Mg2ZnO3 (P-3m1), +2.4% biaxial strain in the (0001) plane by MACE-MPA-0 (machine-learned potential) -> mean atomic volume 10 Å^3/atom
galena (PbS) (Fm-3m) by MACE-MPA-0 (machine-learned potential) -> mean atomic volume 27 Å^3/atom; vs measured: volume = 25.98 Å³/atom (200 K, diffraction)
WO3 (Pm-3m) by DFT-PBE -> mean atomic volume 14 Å^3/atom; vs measured: WO3 (P21/c): volume = 13.22 Å³/atom (diffraction)
ZrSi5C4Ge2 (P3m1) by SevenNet-0 (machine-learned potential) -> mean atomic volume 14 Å^3/atom
B2AsSb (Pmm2) by SevenNet-0+D3(BJ) (machine-learned potential) -> mean atomic volume 16 Å^3/atom
Al5Mo (R-3c) by EAM (force field) (remark: doubtful: it relaxed to a cell whose proportions differ from the given one's by over 8%) -> mean atomic volume 17 Å^3/atom; vs measured: volume = 15.47 Å³/atom (diffraction)
gallium(II) sulfide (GaS) (R3m) by r2SCAN+D3(BJ) -> mean atomic volume 21 Å^3/atom; vs measured: GaS (P63/mmc): volume = 21.57 Å³/atom (diffraction)
InScO3 (R3c) by DFT-PBE -> mean atomic volume 13 Å^3/atom
GaSc6N7 (Immm) by SevenNet-l3i5 (machine-learned potential) -> mean atomic volume 11 Å^3/atom
K3S2O (P3), -0.8% biaxial strain in the (0001) plane by SevenNet-l3i5 (machine-learned potential) -> mean atomic volume 27 Å^3/atom
Al2Ga2ScN5 (P1) by PET-OMat-S+D3(BJ) (machine-learned potential) -> mean atomic volume 9 Å^3/atom
W2AlN3 (Immm) by DFT-PBEsol -> mean atomic volume 9 Å^3/atom
Nb4HfC2N3 (R-3m) by DFT-PBE -> mean atomic volume 11 Å^3/atom
Al4SbAs3 (P-43m) by DFT-PBE -> mean atomic volume 25 Å^3/atom
HgZn2Te3 (P63mc) by DFT-PBEsol -> mean atomic volume 30 Å^3/atom
SnZrPbBaO6 (P4mm), at 5 GPa by DFT (r2SCAN) -> mean atomic volume 14 Å^3/atom
PdAg7 (Pmm2) by DFT-PBEsol -> mean atomic volume 16 Å^3/atom
zinc tin nitride (ZnSnN2) (R-3m) by DFT (LDA) -> mean atomic volume 11 Å^3/atom
PbMgGe2N4 (Cm) by MACE-MPA-0 (machine-learned potential) -> mean atomic volume 14 Å^3/atom
ScNbO4 (Cmc21) by SevenNet-0 (machine-learned potential) -> mean atomic volume 13 Å^3/atom
TlI-type thallous bromide by DFT (r2SCAN) -> mean atomic volume 34 Å^3/atom; vs measured: TlBr (Pm-3m): volume = 31.52 Å³/atom (diffraction)
CrLiPBr (P3m1), +1.5% biaxial strain in the (0001) plane by SevenNet-l3i5 (machine-learned potential) -> mean atomic volume 19 Å^3/atom
OsMn2Sc3Si3 (Amm2) by DFT-PBE -> mean atomic volume 16 Å^3/atom
HfZrSi2O8 (Amm2) by DFT-PBEsol -> mean atomic volume 11 Å^3/atom
RePC (Pmm2) by MACE-MPA-0 (machine-learned potential) -> mean atomic volume 12 Å^3/atom
InZnAg6 (P4/mmm), -0.8% uniaxial strain along [100] by DFT-PBE -> mean atomic volume 18 Å^3/atom
Ga2InAs3 (Imm2), at 0.5 GPa by PET-OMat-S (machine-learned potential) -> mean atomic volume 25 Å^3/atom
Al2Zr4CN (P-3m1), -1.5% uniaxial strain along [11-20] by DFT-PBEsol -> mean atomic volume 16 Å^3/atom
CsCl-type LaIn by DFT-PBEsol -> mean atomic volume 30 Å^3/atom
Sn2PdAu (P-3m1) by DFT-PBE -> mean atomic volume 22 Å^3/atom
SnAlTi2 (P6_3/mmc) by DFT-PBEsol -> mean atomic volume 18 Å^3/atom
TiGe (P4/nmm) by DFT-PBEsol -> mean atomic volume 16 Å^3/atom